Si2H6S (Pbcn): calculated and measured properties

Volume. In the lab it is 14.48 Å³/atom (diffraction). Calculations give 13.56 Å³/atom with r2SCAN+rVV10.